{"formula": "GaSiO3", "sg": "P-31m", "xc": "DFT (r2SCAN)", "remark": "with a line 77% as strong at 629 cm⁻¹", "strongest Raman line above 50 cm⁻¹ [cm⁻¹]": 517}
{"formula": "rhombohedral AgCN", "sg": "R3m", "xc": "r2SCAN+D3", "strongest Raman line above 50 cm⁻¹ [cm⁻¹]": 2217, "scattering efficiency of the strongest Raman line above 50 cm⁻¹ [10⁻⁹ per cm and steradian]": 829.2, "scattering efficiency of all the Raman lines above 50 cm⁻¹, longitudinal ones aside [10⁻⁹ per cm and steradian]": 1089.2, "share of the strongest Raman line in the spectrum's area [%]": 76, "highest vibration at Γ, without the longitudinal shift [cm⁻¹]": 2217, "expt.": "highest zone-centre phonon 2164 cm⁻¹ (powder, infrared spectroscopy)"}